formula, symmetry, functional, result, experiment
GeNbO6Sc, #102, r2SCAN shifted to the HSE06 gap, refractive index at long wavelengths 2.13; electronic permittivity 4.54; refractive index at 589 nm 2.19; birefringence at long wavelengths 0.107; birefringence at 589 nm 0.111; Abbe number 28, -
AgCa5Rh2, #140, r²SCAN, interband ε2 (3 eV) 7.7; interband ε2 (5 eV) 2.4, -
LiYI4, P2/m, r²SCAN, r2SCAN gap without the coupling 2.46 eV, -
BH7LiN, #62, r2SCAN + spin-orbit coupling, valence spin splitting 0.00 meV; valence spin splitting coefficient α 0.00 eV Å; conduction spin splitting 0.00 meV; conduction spin splitting coefficient α 0.00 eV Å, -
Br8CrIn2, #12, r2SCAN+U+rVV10, electron mass (along b) 3.3 m_e, -
CaAu2P4, Fddd, r²SCAN, mean Bader basin volume (Ca) 14.8 Å³; mean Bader basin volume (Au) 27.6 Å³; mean Bader basin volume (P) 20.2 Å³, -
O6RuSrZr, #163, r²SCAN, nearest neighbours (Ru–O) 1.92 Å; nearest neighbours (Zr–O) 2.09 Å; nearest neighbours (Sr–O) 2.53 Å, -
CrCoB3, Cmcm, r²SCAN, states at the Fermi level 0.36 per eV per atom, -
Sr3ScTi2O9, P-3m1, r²SCAN, interband ε2 (0.5 eV) 3.9; interband ε2 (0.75 eV) 1.1; interband ε2 (1 eV) 0.41; interband ε2 (1.25 eV) 0.11; interband ε2 (1.5 eV) 0.02; interband ε2 (2 eV) 0.01, -
Cl6InK2Tl, #146, r2SCAN+rVV10, "band centre from the valence band top (filled shells, In 5s) -6.50 eV; electrons per atom (filled shells, In 5p) 1.4; electrons per atom (filled shells, Cl 3p) 5.5; band centre from the valence band top (filled shells, Cl 3p) -1.76 eV", -
Cu(OH)F, P21/c, r2SCAN+U+rVV10, field gradient Vzz (Cu) -18.7 ×10²¹ V/m²; field gradient's asymmetry (Cu) 0.17; quadrupole coupling size (Cu) 99.5 MHz; highest NQR line (Cu) 50.0 MHz; field gradient Vzz (O) 7.00 ×10²¹ V/m²; field gradient's asymmetry (O) 0.22, -
K2PuNb3O12, R-3m, r2SCAN+U, volume 16.3 Å³ per atom, -
AuGaPt, #44, r²SCAN, permittivity at 633 nm (ε1) -5.8; permittivity at 633 nm (ε2) 19, -
GaO3Sc, #185, r²SCAN, bulk modulus 198 GPa, -
Ce4PbS8, #12, HSE06, theoretical band gap 1.11 eV, -
Na3CuO3, P42/mnm, r²SCAN, volume 13.2 Å³ per atom, Na3CuO3 (Cmce): volume 12.85 Å³/atom (diffraction)